Calculated properties

Compound  Space group  Case  Method  Atomic volume [A^3/atom]  experiment
PbSb2Te4  R-3m  -  r²SCAN+rVV10  33.2  -
CsYZnSe3  Cmcm  -  r²SCAN+rVV10  29.6  volume = 29.82 Å³/atom (153 K, diffraction)
Ti2Be3P  P63/mmc  no spin  DFT-r2SCAN  11.0  -
NaTlS  R-3m  -  r²SCAN+rVV10  26.3  -
GdFeIr  Imma  -  DFT-PBE  17.4  -
CaMn3GeO8  Cm  -  r²SCAN+U  11.1  -
FeScIrO6  P3  -  r²SCAN+U  11.0  -
Ti6InPbN  P4mm  -  DFT (LDA)  15.4  -
defect chalcopyrite magnesium gallium selenide  -  -  DFT-PBE  26.4  -
Li2Y3Mg  R-3m  treated as non-magnetic  DFT-r2SCAN  27.1  -
ZnPtS2  P42/mmc  -  HSEsol  18.8  -
lanthanum oxyiodide (LaOI)  P4/nmm  -  HSE06+D3  24.7  volume = 26.12 Å³/atom (diffraction)
Mn3F8  P-1  -  DFT-PBE  14.1  -
Rb5Al4F17  P4/mmm  -  DFT-r2SCAN  14.5  -
lutetium oxyiodide (LuOI)  R-3m  -  DFT-HSE06  24.2  LuOI (P4/nmm): volume = 22.80 Å³/atom (293 K, diffraction)
KNaCaSn  P4/nmm  -  r²SCANh  31.3  -
alpha-sodium metaaluminate  -  -  DFT-PBE  9.8  -
germanium(IV) fluoride (GeF4)  I4_1/amd  -  r²SCAN+rVV10  15.2  GeF4 (I-43m): volume = 16.50 Å³/atom (diffraction)
Cs3NiCl5  I4/mcm  -  r²SCAN+U+rVV10  33.3  -
Ca6Pr3Cu2Bi9  P-3  -  DFT-PBE  32.4  -
Ba5(Se3)(HF2)2F6  P1  -  r²SCAN+rVV10  19.7  -
ZrAl4C4  P-3m1  -  DFT-r2SCAN  11.8  -
KNa5O3  C2/m  -  DFT-PBE  16.5  -
HfTa2O7  P2_1  treated as non-magnetic  DFT-HSE06  12.6  -